{"formula": "CuAu-ordered GaAs0.5Sb0.5", "sg": "P-4m2", "case": "ε_biax = +3% in the (001) plane", "xc": "GGA-PBEsol", "remark": "without LO-TO splitting", "ω_max(Γ) [cm^-1]": 235}
{"formula": "MgSiN2", "sg": "P3m1", "lab value": "MgSiN2 (wurtzite-derived orthorhombic, Pna21): highest zone-centre phonon 1026 cm⁻¹ (powder, Raman)", "xc": "GGA-PBEsol", "remark": "without LO-TO splitting", "ω_max(Γ) [cm^-1]": 1039}